Compound; Space group; Case; experimental value; Method; Calculated smallest direct gap [eV]
ordered Sn0.5Si0.5O2; #141; (110) facet, t_film = 9.3 Å; -; GGA-PBE; 1.730
B1 KCl; -; (001) facet, t_film = 18.7 Å; bulk KCl (rocksalt, Fm-3m): band gap = 8.6 eV (80 K, direct, Γ15(3/2)-Γ1 interband threshold, optical absorption); GGA-PBEsol; 5.053
BiS2; C2/m; -; -; GGA-PBEsol; 1.166
PtTe2; P-3m1; (10-10) surface, 3.5 Å film; PtTe2 (layered 1T, P-3m1): band gap = 0.5 eV (monolayer, scanning tunneling spectroscopy); GGA-PBE; 1.253